At the r2SCAN meta-GGA level, LiVN2 (No. 122) shows a calculated max. energy gap near EF of 1.646 eV and a calculated HOMO-LUMO gap of 1.646 eV.
According to HSE06 hybrid DFT, Hf_Sc (site 1 of 2) in ScInGaN3 (No. 8) (sublattice concentration 1/6) has a calculated max. energy gap near EF of 2.205 eV and a calculated HOMO-LUMO gap of 0.000 eV.
According to r2SCAN meta-GGA, Bi_Se (next to 1 Y) in Ba2YInSe5 (No. 4) (sublattice concentration 1/20) has a calculated max. energy gap near EF of 0.542 eV and a calculated HOMO-LUMO gap of 0.542 eV. In the lab, undoped Ba2YInSe5 (Cmc21) shows a band gap of 2.31 eV (powder, diffuse reflectance).
According to RS-DDH, Vac_S (q = 0) (site 6 of 7) in ZrSn3S7Se (No. 6) (36-site supercell) has a calculated max. energy gap near EF of 1.300 eV and a calculated HOMO-LUMO gap of 1.300 eV.
At the HSE06 hybrid DFT level, LiAs (lithium monoarsenide) (No. 14) shows a calculated max. energy gap near EF of 0.932 eV and a calculated HOMO-LUMO gap of 0.932 eV.
According to r2SCAN meta-GGA, Al4CO4 (Cmc21) has a calculated max. energy gap near EF of 4.340 eV and a calculated HOMO-LUMO gap of 4.340 eV.
At the HSE12 level, Mg5MnS6 (C2/m) shows a calculated max. energy gap near EF of 3.437 eV, a calculated HOMO-LUMO gap of 3.437 eV and a largest local spin magnetic moment μ_spin of 4.602 μB.
According to HSE06 hybrid DFT, Cr_Ge in chalcopyrite cadmium germanium arsenide (No. 122) (sublattice concentration 1/8) has a calculated max. energy gap near EF of 0.497 eV, a calculated HOMO-LUMO gap of 0.497 eV, a total magnetization of the cell of 2 μB and a largest local spin magnetic moment μ_spin of 3.057 μB. When undoped CdGeAs2 (chalcopyrite, I-42d) is measured, the band gap is 0.53 eV (298 K).